Calculated properties

Within DFT-PBEsol, D022 NbGa3 is found to have a volume of 15.4 Å³/atom. In the lab, it shows a volume of 15.69 Å³/atom (diffraction). Within PBE+D3, CaCuO2 (P4/mmm) (at 10 GPa) is found to have a volume of 10.9 Å³/atom. nickel monoboride (Cmcm) (-1.2% biaxial strain in the (100) plane) was studied in AM05, where its volume equals 7.7 Å³/atom. In experiments on unstrained NiB (Cmcm), the volume is 8.02 Å³/atom (diffraction). fcc elemental lead was studied in DFT-PBE, where its volume equals 31.9 Å³/atom. Experimentally, it has a volume of 30.32 Å³/atom (diffraction). trimagnesium diantimonide (P-3m1) (-0.5% uniaxial strain along [11-20]) was studied in PET-MAD-S 1.6+D3(BJ) (machine-learned potential), where its volume equals 25.5 Å³/atom. Experiment gives unstrained Mg3Sb2 (P-3m1) a volume of 26.18 Å³/atom (diffraction). Mg2SSe (P3m1) was studied in DFT-PBEsol, where its volume equals 24.3 Å³/atom. magnesium germanium nitride (P3m1) (-1.5% biaxial strain in the (0001) plane) was studied in DFT-r2SCAN, where its volume equals 11.7 Å³/atom. Rb6Te2Se (Immm) was studied in PET-OMAD-S (machine-learned potential), where its volume equals 47.1 Å³/atom. AlB2As3 (I-4m2) was studied in PW91, where its volume equals 16.9 Å³/atom. face-centered cubic platinum was studied in WC, where its volume equals 15.1 Å³/atom. When it is measured, the volume is 15.09 Å³/atom (diffraction). Within WC, rock-salt NaCl (Fm-3m) is found to have a volume of 22.3 Å³/atom. When NaCl (Fm-3m) is measured, the volume is 21.99 Å³/atom (293 K, diffraction). Ni3Si (Pm-3m) was studied in DFT-PBEsol, where its volume equals 10.4 Å³/atom. Within DFT-PBEsol, Hg3Sb2 (P-3m1) (remark: doubtful) is found to have a volume of 26.6 Å³/atom. NaYS2 (R-3m) was studied in DFT (LDA), where its volume equals 21.2 Å³/atom. In experiments on it, the volume is 22.49 Å³/atom (302 K, diffraction). Within DFT-r2SCAN, AgIn (P-6m2) is found to have a volume of 20.6 Å³/atom. Ga4Sb3N (P-43m) was studied in DFT-PBEsol, where its volume equals 23.3 Å³/atom.